DFT results

Crystal; Space group; System; Method; Remark; Result; measured
LaCCl; C2/m; -; HSE06; -; calculated band gap 0.00 eV; -
Ag2MgGeS4; I-4; -; AMSET without the carriers' screening of phonons (r2SCAN's bands fitted to HSE06's, with spin-orbit coupling); -; "share of polar phonons in the pure crystal's scattering of electrons at 900 K 91 %; ratio of the best axis's peak power factor with electrons at 900 K by AMSET to the worst axis's at that doping 1.0; peak power factor with electrons at 900 K by AMSET along the best axis 4.5 μW/(cm K²); conductivity with 10¹⁹ electrons per cm³ at 900 K by AMSET 53 S/cm; mobility with 10¹⁹ electrons per cm³ at 900 K by AMSET 33 cm²/(V s)"; -
wolframite-type FeWO4; -; -; r2SCAN+U+rVV10; -; volume 11.2 Å³ per atom; volume = 11.13 Å³/atom (diffraction)
CuAuTe3; C2/c; -; r2SCAN; -; volume 28.6 Å³ per atom; -
Cu2HgSiTe2Se2; C2; -; HSE06; -; calculated band gap 0.84 eV; -
Sc3CrC4; Immm; -; Meep, on r2SCAN+rVV10; -; "wire-grid extinction ratio at 248 nm 34.7 dB; wire-grid transmittance at 248 nm 44 %"; -
MnCo5Ga6; Immm; -; r2SCAN; -; volume 12.1 Å³ per atom; -
WF6; Pnma; -; r2SCAN+rVV10; -; bulk modulus 15 GPa; -
CdTe; F-43m; temperature: 300; Boltzmann equation in PET-MAD, on a structure that the potential relaxed and DFT didn't; -; "share of the lattice thermal conductivity that is tunnelling between modes at 300 K by the Boltzmann equation in a learned potential 2.00 %; share of the heat-carrying phonons' scattering that is by four-phonon collisions at 300 K by the Boltzmann equation in a learned potential 37.0 %; free path beyond which half of the heat is carried at 300 K by the Boltzmann equation in a learned potential 174.1 nm; lattice thermal conductivity along a at 300 K by the Boltzmann equation in a learned potential 5.61 W/(m K); lattice thermal conductivity along b at 300 K by the Boltzmann equation in a learned potential 5.61 W/(m K); lattice thermal conductivity along c at 300 K by the Boltzmann equation in a learned potential 5.61 W/(m K)"; thermal conductivity = 0.06 W/(cm K) (298 K, approximate value), thermal conductivity = 7.5 W/(m K) (300 K)
V3Cr2B6; Cmmm; -; a learned potential, Reuss's bound at 300 K, on a structure that the potential relaxed and DFT didn't; -; Reuss bulk modulus at 300 K by a learned potential 272.6 GPa; -
Fe8Co2Si; C2/m; (113) surface; r2SCAN; -; surface energy 2.50 J/m²; -
Li4V7O12; P2_1; -; r2SCAN+U; without LO-TO splitting; highest zone-center phonon frequency 680 cm⁻¹; -
AlS; R3m; -; rev-vdW-DF2; -; net magnetic moment 0.00 μB per atom; -
ZnWO4; P2/c; -; r2SCAN, harmonic; -; "lowest optical phonon at Γ (negative if imaginary) by r2SCAN 87 cm⁻¹; highest phonon at Γ without the LO shift by r2SCAN 901 cm⁻¹; lowest phonon among the waves that double the cell (negative if imaginary) by r2SCAN 44 cm⁻¹; most imaginary phonon (negative, or 0 if there is none) by r2SCAN 0 cm⁻¹; top of the phonon spectrum by r2SCAN 912 cm⁻¹; mean phonon frequency by r2SCAN 378 cm⁻¹"; "highest zone-centre phonon = 906.9 cm⁻¹ (wolframite, highest Raman-active mode (Ag); infrared modes not listed, Raman spectroscopy)"
La7Rh3; P6_3mc; -; PBEsol; -; net magnetic moment 0.00 μB per atom; -
Gd4Mo4O11; Pbam; -; r2SCAN+U; -; "calculated height of the onset of absorption above the band gap 0.30 eV; birefringence at 589 nm 0.217; refractive index at 589 nm 2.68"; -